Calculated properties

In experiments on MnTe (P63/mmc) at ambient pressure, the volume is 25.08 Å³/atom (diffraction). Calculations on hexagonal MnTe (manganese telluride) (P63/mmc) (at 3 GPa) with DFT (r2SCAN) yield an atomic volume of 23 A^3/atom. With r²SCAN+D3(BJ), we obtain for 1T-SnSSe (P3m1 chemical order, 50% hetero-pairs) an atomic volume of 25 A^3/atom. With DFT-PBE, we obtain for orthorhombic CuGe3Te4 (Cmmm) (-0.8% [001] uniaxial strain) an atomic volume of 25 A^3/atom. Measurements on LaP (Fm-3m) find a volume of 27.34 Å³/atom (diffraction). With DFT-PBEsol, we obtain for rock-salt lanthanum phosphide an atomic volume of 27 A^3/atom. When ScRu (Pm-3m) at ambient pressure is measured, the volume is 16.43 Å³/atom (diffraction). With DFT-PBE, we obtain for B2 ScRu (Pm-3m) (at 4 GPa) an atomic volume of 16 A^3/atom. In experiments on unstrained CdSO4 (Pmn21), the volume is 12.12 Å³/atom (diffraction). With PET-OMAD-S (machine-learned potential), we obtain for alpha-CdSO4 (Pmn21) (-1.5% biaxial strain in the (001) plane) an atomic volume of 12 A^3/atom. Calculations on Cr2TlO5 (Pmn21) with PBE+U yield an atomic volume of 17 A^3/atom. In the lab, Al (Fm-3m) shows a volume of 16.41 Å³/atom (diffraction). With DFT (r2SCAN), we obtain for cubic Al (aluminum) (I-43d) an atomic volume of 17 A^3/atom.